Simulation summary

Li3 Tm1 Zn5 (P-3m1)
functional: DFT-r2SCAN
formation energy: -0.27 eV/atom

PaCl4 (I41/amd)
functional: r2SCAN+rVV10
formation energy: -2.29 eV/atom
experiment: formation enthalpy -1045 kJ/mol (298 K)

Br6 Ge2 Ra1 (Cmmm)
functional: r2SCAN+rVV10
formation energy: -1.13 eV/atom

C1 F1 La2 (P-3m1)
functional: DFT-r2SCAN
formation energy: -1.65 eV/atom

Br2 Ge1 (Pmn21)
functional: optB86b-vdW
formation energy: -0.56 eV/atom

Al2 La3 Si2 (Immm)
functional: DFT-PBEsol
formation energy: -0.64 eV/atom

As1 F1 Th1 (P4/nmm)
functional: DFT-r2SCAN
formation energy: -2.65 eV/atom

Be1 Li1 N1 (P63/mmc)
functional: r2SCAN+rVV10
formation energy: -0.99 eV/atom

Os3 Sc1 Ti2 (P4/mmm)
functional: DFT-r2SCAN
formation energy: -0.68 eV/atom

Ca2 Cd7 Mg2 (Ibam)
functional: DFT-PBEsol
formation energy: -0.19 eV/atom

Cu9 P1 (Cmmm)
functional: DFT-r2SCAN
formation energy: 0.01 eV/atom

HoIn (Pm-3m)
functional: DFT-r2SCAN
formation energy: -0.58 eV/atom

Be1 F4 O1 Sn2 (P-1)
functional: r2SCAN+rVV10
formation energy: -2.58 eV/atom

ErMgZn2 (Fm-3m)
functional: DFT-r2SCAN
formation energy: -0.37 eV/atom

O7 Sr1 Tm2 U1 (Cmcm)
functional: DFT-r2SCAN
formation energy: -3.64 eV/atom

alpha-Sb2Te3
functional: rev-vdW-DF2
formation energy: -0.12 eV/atom
experiment: formation enthalpy -59.05 kJ/mol (powder, 298 K, EMF with glycerol electrolyte)